[GGA-PBEsol] GaAl3As2Bi2 [Cm]: theoretical band gap = 0.00 eV
[r²SCAN] Zr2CuSn [P4/mmm], at the lattice parameters of Ti2CuSn (remark: without LO-TO splitting): top optical phonon = 298 cm⁻¹
[MACE-MPA-0 (machine-learned potential)] Y2Ag4Ga3Si [Amm2]: bulk modulus = 75 GPa
[GGA-PBEsol] BiInS3 [P2_1/m], under biaxial strain of -1.6% in the (010) plane: theoretical band gap = 1.09 eV [experiment: BiInS3 (Pnma): band gap 1.3 eV (film, 500 nm, optical absorption)]
[GGA-PBEsol] Zr2WN3 [C2/m]: volume = 11.1 Å³ per atom
[HSE] rock-salt ZrC, uniaxially strained by +1% along [111]: density of states within about 0.2 eV of the Fermi level = 0.104 states/eV per atom, energy relative to the unstrained cell = 1.743 meV/atom, uniaxial stress, positive in tension = 4.286 GPa
[r²SCAN] ZnIn2SnP4 [I-42m] (remark: without LO-TO splitting): top optical phonon = 354 cm⁻¹
[DFT-LDA] BaAs2Sb [C2/m] (remark: without LO-TO splitting): top optical phonon = 232 cm⁻¹